With r2SCAN+rVV10 and r2SCAN, we obtain for Zn2Sn2As3P (space group C2) (remark: signs depend on the cell's orientation) a piezoelectric constant d34 of -0.5 pC/N and a piezoelectric constant d36 of -0.6 pC/N.
Calculations on beta-LiAsSe2 with r2SCAN (remark: signs depend on the cell's orientation) yield a piezoelectric constant d11 of -6.1 pC/N, a piezoelectric constant d12 of 0.4 pC/N, a piezoelectric constant d13 of 4.0 pC/N, a piezoelectric constant d15 of 0.8 pC/N, a piezoelectric constant d24 of -21.6 pC/N and a piezoelectric constant d26 of -7.4 pC/N.
With r2SCAN, we obtain for Mg3B7O13F boracite (remark: signs depend on the cell's orientation) a piezoelectric constant d15 of -1.1 pC/N, a piezoelectric constant d22 of 0.9 pC/N, a piezoelectric constant d31 of -0.3 pC/N and a piezoelectric constant d33 of 2.4 pC/N.
Calculations on Ga2Te3 (space group Imm2) with r2SCAN+rVV10 and r2SCAN (remark: signs depend on the cell's orientation) yield a piezoelectric constant d15 of 5.8 pC/N, a piezoelectric constant d24 of 7.2 pC/N, a piezoelectric constant d31 of 1.0 pC/N, a piezoelectric constant d32 of 1.8 pC/N and a piezoelectric constant d33 of 1.9 pC/N.
With r2SCAN+rVV10 and r2SCAN, we obtain for HgZn2Se3 (space group Cc) (remark: signs depend on the cell's orientation) a piezoelectric constant d31 of -1.9 pC/N, a piezoelectric constant d32 of -1.0 pC/N, a piezoelectric constant d33 of 3.5 pC/N and a piezoelectric constant d35 of 0.9 pC/N.
Calculations on PbMn(SO4)2 (space group P43212) with r2SCAN+U and HSE06 (remark: signs depend on the cell's orientation) yield a piezoelectric constant d14 of 3.4 pC/N.
With r2SCAN and PBEsol+U, we obtain for agmantinite (Ag2MnSnS4) (remark: signs depend on the cell's orientation) a piezoelectric constant d15 of 11.9 pC/N, a piezoelectric constant d24 of 16.7 pC/N, a piezoelectric constant d31 of 3.5 pC/N, a piezoelectric constant d32 of 5.8 pC/N and a piezoelectric constant d33 of -8.3 pC/N.
With r2SCAN, we obtain for Lu5Y11O24 (space group P1) (remark: signs depend on the cell's orientation) a piezoelectric constant d31 of 0.0 pC/N, a piezoelectric constant d32 of 0.0 pC/N, a piezoelectric constant d33 of 0.0 pC/N, a piezoelectric constant d34 of -0.2 pC/N, a piezoelectric constant d35 of 0.0 pC/N and a piezoelectric constant d36 of 0.0 pC/N.
With r2SCAN+rVV10 and r2SCAN, we obtain for Zn(NH3)CO3 (space group Pna21) (remark: signs depend on the cell's orientation) a piezoelectric constant d15 of -14.4 pC/N, a piezoelectric constant d24 of 3.5 pC/N, a piezoelectric constant d31 of -6.8 pC/N, a piezoelectric constant d32 of 7.8 pC/N and a piezoelectric constant d33 of -11.3 pC/N.
Calculations on moissanite-6H (SiC) with r2SCAN (remark: signs depend on the cell's orientation) yield a piezoelectric constant d15 of -0.1 pC/N, a piezoelectric constant d31 of 0.0 pC/N and a piezoelectric constant d33 of -0.1 pC/N.
With r2SCAN, we obtain for Zn4SiS6 (space group Cc) (remark: signs depend on the cell's orientation) a piezoelectric constant d31 of -0.6 pC/N, a piezoelectric constant d32 of -1.3 pC/N, a piezoelectric constant d33 of 2.0 pC/N and a piezoelectric constant d35 of 0.6 pC/N.
With r2SCAN+rVV10 and r2SCAN, we obtain for CdAlSbS (space group R3m) (remark: signs depend on the cell's orientation) a piezoelectric constant d15 of 3.0 pC/N, a piezoelectric constant d22 of 0.3 pC/N, a piezoelectric constant d31 of -0.2 pC/N and a piezoelectric constant d33 of -3.6 pC/N.
Calculations on Cu2Ga2TeS3 (space group C2) with r2SCAN (remark: signs depend on the cell's orientation) yield a piezoelectric constant d14 of 0.2 pC/N, a piezoelectric constant d16 of 0.1 pC/N, a piezoelectric constant d21 of 0.1 pC/N, a piezoelectric constant d22 of 0.2 pC/N, a piezoelectric constant d23 of -0.7 pC/N and a piezoelectric constant d25 of 0.6 pC/N.
Calculations on Be2TeS (space group I-42d) with r2SCAN (remark: signs depend on the cell's orientation) yield a piezoelectric constant d14 of 4.0 pC/N and a piezoelectric constant d36 of 3.9 pC/N.
With r2SCAN+rVV10 and r2SCAN, we obtain for TbAgTe2 (space group P-421m) (remark: signs depend on the cell's orientation) a piezoelectric constant d14 of -4.0 pC/N and a piezoelectric constant d36 of -16.1 pC/N.
With r2SCAN, we obtain for K3B6O10Br (space group R3m) (remark: signs depend on the cell's orientation) a piezoelectric constant d15 of -1.9 pC/N, a piezoelectric constant d22 of -0.1 pC/N, a piezoelectric constant d31 of -2.3 pC/N and a piezoelectric constant d33 of 7.2 pC/N. Experimentally, it has a piezoelectric coefficient d33 of 6.69 pC/N (along c, on a single crystal).
Calculations on Sn2(PO4)Cl (space group Ama2) with r2SCAN (remark: signs depend on the cell's orientation) yield a piezoelectric constant d15 of 5.4 pC/N, a piezoelectric constant d24 of -22.4 pC/N, a piezoelectric constant d31 of 9.5 pC/N, a piezoelectric constant d32 of -2.6 pC/N and a piezoelectric constant d33 of -14.5 pC/N.
Calculations on Cu2ZnGeTe2S2 (space group C2) with r2SCAN (remark: signs depend on the cell's orientation) yield a piezoelectric constant d34 of -0.4 pC/N and a piezoelectric constant d36 of -1.1 pC/N.
Calculations on LaMoO4Br (space group Pc) with r2SCAN (remark: signs depend on the cell's orientation) yield a piezoelectric constant d31 of -6.2 pC/N, a piezoelectric constant d32 of -10.5 pC/N, a piezoelectric constant d33 of 19.3 pC/N and a piezoelectric constant d35 of -0.2 pC/N.
Calculations on SrLaMnSnO6 (space group P1) with r2SCAN+U and HSE06 (remark: signs depend on the cell's orientation) yield a piezoelectric constant d31 of 0.7 pC/N, a piezoelectric constant d32 of -0.4 pC/N, a piezoelectric constant d33 of -0.2 pC/N, a piezoelectric constant d34 of -0.2 pC/N, a piezoelectric constant d35 of 1.5 pC/N and a piezoelectric constant d36 of 0.1 pC/N.
With r2SCAN, we obtain for Hf2Pd2AlSb (space group I-42d) (remark: signs depend on the cell's orientation) a piezoelectric constant d14 of -4.2 pC/N and a piezoelectric constant d36 of -3.6 pC/N.
Calculations on Ni2MnSnO6 (space group R3) with r2SCAN+U and HSE06 (remark: signs depend on the cell's orientation) yield a piezoelectric constant d11 of 1.6 pC/N, a piezoelectric constant d14 of 1.3 pC/N, a piezoelectric constant d15 of 2.7 pC/N, a piezoelectric constant d22 of 0.6 pC/N, a piezoelectric constant d31 of -0.1 pC/N and a piezoelectric constant d33 of 0.4 pC/N.
Calculations on Bi2ScInO6 (space group R3) with r2SCAN (remark: signs depend on the cell's orientation) yield a piezoelectric constant d11 of -2.9 pC/N, a piezoelectric constant d14 of -16.3 pC/N, a piezoelectric constant d15 of 127 pC/N, a piezoelectric constant d22 of 54.2 pC/N, a piezoelectric constant d31 of 9.1 pC/N and a piezoelectric constant d33 of 15.2 pC/N.
Calculations on CuZrTiO5 (space group P212121) with r2SCAN and HSE06 (remark: signs depend on the cell's orientation) yield a piezoelectric constant d14 of 5.3 pC/N, a piezoelectric constant d25 of -1.3 pC/N and a piezoelectric constant d36 of 0.0 pC/N.
Calculations on CuAl2Cr3Se8 (space group R3m) with r2SCAN and PBEsol+U (remark: signs depend on the cell's orientation) yield a piezoelectric constant d15 of 1.7 pC/N, a piezoelectric constant d22 of 0.6 pC/N, a piezoelectric constant d31 of 0.7 pC/N and a piezoelectric constant d33 of -1.1 pC/N.
Calculations on KNdSiS4 (space group P21) with r2SCAN+rVV10 and r2SCAN (remark: signs depend on the cell's orientation) yield a piezoelectric constant d14 of -1.6 pC/N, a piezoelectric constant d16 of -3.4 pC/N, a piezoelectric constant d21 of 0.4 pC/N, a piezoelectric constant d22 of 11.2 pC/N, a piezoelectric constant d23 of -4.1 pC/N and a piezoelectric constant d25 of -1.5 pC/N.
With r2SCAN+rVV10 and r2SCAN, we obtain for MgCdSe2 (space group Cm) (remark: signs depend on the cell's orientation) a piezoelectric constant d31 of -2.2 pC/N, a piezoelectric constant d32 of 5.1 pC/N, a piezoelectric constant d33 of -2.9 pC/N and a piezoelectric constant d35 of 6.0 pC/N.
Calculations on GaAlSe3 (space group Cc) with r2SCAN+rVV10 and r2SCAN (remark: signs depend on the cell's orientation) yield a piezoelectric constant d31 of 0.1 pC/N, a piezoelectric constant d32 of -0.2 pC/N, a piezoelectric constant d33 of 0.3 pC/N and a piezoelectric constant d35 of -0.3 pC/N.
With r2SCAN, we obtain for BiTeO4 (space group C2) (remark: signs depend on the cell's orientation) a piezoelectric constant d14 of 37.7 pC/N, a piezoelectric constant d16 of -93.2 pC/N, a piezoelectric constant d21 of -3.9 pC/N, a piezoelectric constant d22 of -11.8 pC/N, a piezoelectric constant d23 of 1.5 pC/N and a piezoelectric constant d25 of -7.3 pC/N.
Calculations on Na2ZnSiO4 (space group Pna21) with r2SCAN (remark: signs depend on the cell's orientation) yield a piezoelectric constant d15 of -1.0 pC/N, a piezoelectric constant d24 of 1.0 pC/N, a piezoelectric constant d31 of 0.3 pC/N, a piezoelectric constant d32 of 0.8 pC/N and a piezoelectric constant d33 of -0.6 pC/N.
With r2SCAN+rVV10 and r2SCAN, we obtain for NbOI2 (space group C2) (remark: signs depend on the cell's orientation) a piezoelectric constant d34 of 4.2 pC/N and a piezoelectric constant d36 of -1.2 pC/N.
Calculations on RhGeS (space group P21) with r2SCAN (remark: signs depend on the cell's orientation) yield a piezoelectric constant d34 of -1.1 pC/N and a piezoelectric constant d36 of 0.2 pC/N.